[MEAM (force field)] D022 Pt3V (I4/mmm), uniaxial [110] strain of -2%: average volume per atom = 14 Å^3/atom; vs lab value: unstrained Pt3V (I4/mmm): volume = 14.58 Å³/atom (diffraction)